First-principles data

ordered Hg0.8Cd0.2S (space group C2) was studied in r2SCAN, where its energy of formation equals -0.3 eV per atom.
Within PBE, MoFeO4Cl (space group P4/nmm) is found to have a net moment of 0.0 μB per atom.
SmAcAl (space group Pnma) was studied in r2SCAN (remark: 4f moments left out), where its net moment equals 0.0 μB per atom.
Within r²SCAN+rVV10, BrF2 (space group P1) is found to have an energy of formation of -0.8 eV per atom.
Within r²SCAN+rVV10, TiRhCsO4 (space group Pmmn) is found to have a net moment of 0.0 μB per atom.
Within r²SCAN+U+rVV10, rutile manganese difluoride (space group P4_2/mnm) is found to have a density of 3.94 g/cm³ and an energy above competing phases of -218 meV/atom. In the lab, it shows a density of 3980 kg/m³ (tetragonal, 298 K).
Within r²SCAN+rVV10, BiP6F3 (space group P-1) is found to have an energy of formation of -1.0 eV per atom.
ordered K0.5Na0.5AlS2 (space group I422) was studied in HSEsol, where its volume equals 21 Å³ per atom.
Ru3CaLi2P3 (space group P4/nmm) was studied in the learned potential PET-MAD, at its own relaxed structure and not DFT's, where its volume, as a learned potential alone relaxes it equals 16.65 Å³ per atom, its formation energy, as a learned potential alone relaxes it equals -0.855 eV per atom and its energy above rivals, as a learned potential alone relaxes it equals 15 meV per atom.
Within r²SCAN+rVV10, Hg3WO6 (space group P-1) is found to have a bulk modulus of 42 GPa.
Within HSE06, Th3P4-type trititanium tetranitride (space group I-43d) is found to have a calculated band gap of 1.1 eV. When Ti3N4 (phase not stated) is measured, the optical gap is 0.93 eV.
Sr2CaCd (space group P4/mmm) was studied in r2SCAN, where its volume equals 41 Å³ per atom.
ScCuS2 (space group R3m) was studied in r2SCAN, where its volume equals 20 Å³ per atom. In the lab, ScCuS2 (P3m1) shows a volume of 18.40 Å³/atom (diffraction).
Within r2SCAN, ReCo2 (space group Fd-3m) is found to have a calculated band gap of 0.0 eV.
Within r2SCAN, CrFeY3N5 (space group Imm2) is found to have a net moment of 0.0 μB per atom.
Tl2TeSe4 (space group Pmn21) was studied in r²SCAN+rVV10, where its energy of formation equals -0.2 eV per atom.
Within r2SCAN, KReCl5 (space group C2/c) is found to have an energy of formation of -1.2 eV per atom.
Na3VO4 (trisodium vanadate) (space group P6_3mc) was studied in r2SCAN, where its volume equals 15 Å³ per atom.
Within PBE, alpha-calcium pentafluoroaluminate is found to have a density of 2.82 g/cm³, an energy above competing phases of -10 meV/atom and a cohesive energy of 5.30 eV/atom.
LaCs2Br5 (space group Pnma) was studied in HSEsol, where its volume equals 38 Å³ per atom.
Within HSE06, CrCuSrF7 (space group Imma) is found to have a calculated least direct gap of 4.30 eV.
U3N2S (space group P-3m1) was studied in r2SCAN, where its volume equals 17 Å³ per atom.
FeOCl (ferric oxychloride) (space group P4/nmm) was studied in r²SCAN+U+rVV10, where its largest atomic moment equals 3.85 μB, its magnetisation equals 0.00 T and its lead of parallel spins over the best other order equals -149.8 meV per magnetic atom.
Within the RPA on formation and cohesion (on PBEsol's orbitals), PdBa (space group Cmcm) is found to have a formation energy by the RPA of -0.56 eV per atom and a cohesive energy by the RPA of 3.21 eV per atom.
MnSe2 (manganese diselenide) (space group Pnnm) was studied in r²SCAN+rVV10, where its volume equals 22 Å³ per atom. In experiments on MnSe2 (Pa-3), the volume is 22.02 Å³/atom (diffraction).
Rh2NpGe2 (space group I4/mmm) was studied in PBE, where its density equals 10.90 g/cm³, its energy above competing phases equals -37 meV/atom, its cohesive energy equals 5.37 eV/atom and its states at Fermi level equals 1.07 per eV per atom.
Within r²SCAN+U, CoCa2O4 (space group P2_1/c) is found to have a largest atomic moment of 2.94 μB, a magnetisation of 0.00 T and a lead of parallel spins over the best other order of -13 meV per magnetic atom.
Within PBEsol+U+V (U and V by linear response), CrBO3 (space group R-3c) is found to have a largest moment of an atom by PBEsol+U+V of 2.53 μB.
As2Se3 (arsenic(III) selenide) (space group C2/m) was studied in HSE06, where its calculated least direct gap equals 1.14 eV. As measured, As2Se3 (phase not stated) has a smallest direct gap of 2.0 eV (single crystal, 300 K, optical absorption).
scheelite lutetium vanadate was studied in HSE06, where its calculated least direct gap equals 4.18 eV. As measured, LuVO4 (I41/amd) has a band gap of 3.87 eV (luminescence excitation spectra).
NiMgSi (space group Imma) (NSP calculation) was studied in r2SCAN, where its volume equals 13 Å³ per atom.
CrRb2I4Br (space group I4mm) (transition: Curie) was studied in r²SCAN+U fit to orders, Monte Carlo, where its Curie temperature by the fit to orders equals 3 K.